crystal & space group & system & functional & remark & result & measured \\
\hline
HgP$_2$ & P4$_3$2$_1$2, tetragonal & - & PBEsol+D3 & doubtful: it includes the strain energy of another functional's geometry & formation energy -0.02 eV/atom & - \\
InSe & - & sheet & DFT (PBE) & - & mean in-plane stiffness (2D Young's modulus) 45.89 N/m & - \\
PtCo$_3$Fe$_2$ & Cmmm, orthorhombic & under biaxial strain of -2% in the (001) plane & PET-OMat-S (machine-learned potential) & - & mean atomic volume 12.2 Å³ per atom & - \\
TiHf$_4$N$_5$ & I4/mmm, tetragonal & - & CHGNet 0.3.0 (machine-learned potential) & - & mean atomic volume 11.3 Å³ per atom & - \\
NiPtGeSi & P2$_1$, monoclinic & under biaxial strain of +3% in the (100) plane & DFT (PBEsol) & - & maximum first-shell bond length around germanium 3.023 Å; strain perpendicular to the (100) plane -3.568 % & - \\
MgPbS$_2$ & R3m, rhombohedral & - & PBEsol+U & - & harmonic mean of the directional hole effective masses 0.746 m0 & - \\
AgInCl₄ & C2/m, No. 12 & (100)-plane biaxial strain: -0.75% & PET-OMAD-S+D3(BJ) (machine-learned potential) & - & lowest q = 0 optical phonon frequency ν$_{opt}$ (minus sign if imaginary) 37.48 cm-1 & - \\
LuLaO$_3$ & C2/m, monoclinic & under uniaxial strain of +0.75% in the [010] direction & DFT (PBE) & doubtful & harmonic mean of the directional hole effective masses 2.401 m0 & - \\
Zn$_2$SnCaO$_4$ & C2/m, monoclinic & - & SevenNet-l3i5 (machine-learned potential) & - & lowest q = 0 optical phonon frequency ν$_{opt}$ (minus sign if imaginary) -175.3 cm-1 & - \\
Sn$_2$GeCdO$_4$ & - & atomically thin sheet, fixed Sn$_2$GeZnO$_4$ cell & MACE-MPA-0 (machine-learned potential) & - & lowest q = 0 optical phonon frequency ν$_{opt}$ (minus sign if imaginary) -95.71 cm-1 & - \\
HfTiMo2 & P2/m & at 6 GPa & DFT (PBEsol) & - & maximum first-shell bond length around hafnium 3.190 Å; volume strain ε$_V$ -3.094 % & - \\
SnGeO$_4$ & I$\bar{4}$m2, tetragonal & under uniaxial strain of +2.4% in the [001] direction & PET-OMAD-S (machine-learned potential) & without LO-TO splitting & maximum zone-center phonon frequency (no LO-TO splitting) 791 cm-1 & - \\
PbMo$_6$Se$_4$S$_4$ & P$\bar{1}$, triclinic & - & GFN1-xTB (tight binding) & doubtful: the average over energy may be far from the value at the Fermi level itself, and can even change the other way & average DOS within approximately ±0.4 eV of the Fermi level 0.634 states/eV per atom & - \\
Ni$_2$Pt$_3$Co$_2$Pd & P4mm, tetragonal & - & RPBE & - & net magnetization 0.85 μB per atom & - \\
TaGeSi & I4mm, tetragonal & under biaxial strain of -0.75% in the (001) plane & DFT (PBE) & - & mean atomic volume 15.4 Å³ per atom & - \\
GeBi$_2$Ga$_2$Te$_7$ & P$\bar{3}$m1, trigonal & - & rVV10 & - & calculated E$_{gap}$ 0.00 eV & - \\
HfSe2 & - & sheet, +2% biaxial strain in its plane & PBE+SOC & - & calculated E$_{gap}$ 0.54 eV & - \\
BiSbS$_3$ & - & atomically thin sheet & DFT (PBE) & - & electron affinity (EA) 5.13 eV & - \\
AlGa$_5$N$_6$ & Cm, monoclinic & under uniaxial strain of -1.2% in the [010] direction & GFN1-xTB (tight binding) & - & mean atomic volume 12.8 Å³ per atom & - \\
NiCoMoSi$_3$ & R3m, rhombohedral & under biaxial strain of -0.8% in the (0001) plane & DFT (PBEsol) & - & unit-cell parameter a 3.748 Å; length of lattice vector c 19.68 Å; volumetric mass density 6.199 g/cc; average nearest-neighbor distance 2.320 Å; shortest Ni–neighbor distance in the first coordination shell 2.303 Å; maximum first-shell bond length around nickel 2.547 Å & - \\
rock-salt SnS & Fm$\bar{3}$m, cubic & under 2 GPa & mBJ & doubtful: the k-points may have missed a band edge, or a crossing of bands & calculated E$_g$ (direct) 0.398 eV & SnS (orthorhombic puckered-layer (Pmcn), Pnma) at ambient pressure: smallest direct gap 1.28 eV (300 K, polarized reflection/transmission) \\
β-NaFeO2-type MgSiN$_2$ & - & under uniaxial strain of +1% in the [100] direction & DFT (PBE) & - & maximum first-shell bond length around nitrogen 1.777 Å; average strain perpendicular to the loading direction -0.252 % & - \\
PbAl2ZrO6 & P4/mmm & on the lattice of BaAl2ZrO6 & r2SCAN meta-GGA & - & average nearest-neighbor distance 2.002 Å; mean Pb-site bond distance (CN = 12) 2.776 Å & - \\
ZrHfN$_2$ & R$\bar{3}$m, rhombohedral & under biaxial strain of -1.5% in the (0001) plane & PET-OMAD-S (machine-learned potential) & - & energy difference ΔE with respect to the unstrained lattice 6.150 meV per atom; average in-plane normal stress (+ tensile, − compressive) -5.711 GPa & - \\